Within r2SCAN meta-GGA, HfNb2Ta [Fm-3m] is found to have a theoretical electronic band gap of 0.00 eV.
As2O6Pb [P-31m] was studied in DD-r²SCANH with spin-orbit coupling, where its theoretical electronic band gap equals 4.62 eV.
WMoS4 [R-3m] was studied in HSE06 hybrid DFT, where its theoretical electronic band gap equals 1.32 eV. In the lab, WMoS4 (alloy, P63/mmc) shows a band gap of 1.4 eV (photoluminescence at ambient conditions).
Within r2SCAN meta-GGA, GaI2SiY2 [P3m1] is found to have a theoretical electronic band gap of 0.00 eV.
MgHgZnP2 [I41/acd] was studied in HSE06 hybrid DFT, where its theoretical electronic band gap equals 1.18 eV.
MgP4Si2Zn [Pc] was studied in r²SCAN+rVV10, where its theoretical electronic band gap equals 1.77 eV.
GaSbI [Pnna] was studied in HSE06+D3, where its theoretical electronic band gap equals 1.54 eV.
MnO8Tb2V [I-4m2] was studied in HSE06 hybrid DFT (remark: 4f levels left out), where its theoretical electronic band gap equals 3.25 eV.
AlGeO4Tl [Pna21] was studied in HSE06 hybrid DFT, where its theoretical electronic band gap equals 5.06 eV.
Within HSE06 hybrid DFT, N2WZn [P63mc] is found to have a theoretical electronic band gap of 0.34 eV.
Within r²SCAN+rVV10, CaCdO2 [R-3m] is found to have a theoretical electronic band gap of 2.48 eV. As measured, Cd0.5Ca0.5O (alloy, Fm-3m) has an optical gap of 2.83 eV.
Within r2SCAN meta-GGA, AlB2Cr2 MAB phase is found to have a theoretical electronic band gap of 0.00 eV.
Within r2SCAN meta-GGA, SnGeTe2 [P21/m] is found to have a theoretical electronic band gap of 0.27 eV.
CuS2Sc [P3m1] was studied in HSE06 hybrid DFT, where its theoretical electronic band gap equals 1.86 eV. Experiment gives CuS2Sc (P3m1) a band gap of 2.05 eV (powder, diffuse reflection spectroscopy).
In2Se6Sr5 [R-3m] was studied in HSE06 hybrid DFT, where its theoretical electronic band gap equals 1.43 eV.
Mg2Ti3Rh2AuIn3 [I-4m2] was studied in r2SCAN meta-GGA, where its theoretical electronic band gap equals 0.37 eV.
Within HSE06 hybrid DFT, AcBO5Si [Pc] (no spin) is found to have a theoretical electronic band gap of 6.65 eV.
O12VW6 [R-3] was studied in HSE06 hybrid DFT, where its theoretical electronic band gap equals 1.02 eV.
BaHfP2 [R-3m] was studied in HSE06 hybrid DFT, where its theoretical electronic band gap equals 0.00 eV.
Within HSE06 hybrid DFT, patronite S4V is found to have a theoretical electronic band gap of 2.47 eV. As measured, it has a band gap of 1.0 eV (approximate).
Within HSE06 hybrid DFT, CsIrTaO6 [Imma] is found to have a theoretical electronic band gap of 1.41 eV.
MgHf4TiCo5Sb5Te [P3m1] was studied in HSE06 hybrid DFT, where its theoretical electronic band gap equals 0.53 eV.
Th2SnGeTe2 [P4/nmm] was studied in r2SCAN meta-GGA, where its theoretical electronic band gap equals 0.00 eV.
CaHfO2 [R3m] was studied in HSEsol, where its theoretical electronic band gap equals 0.77 eV.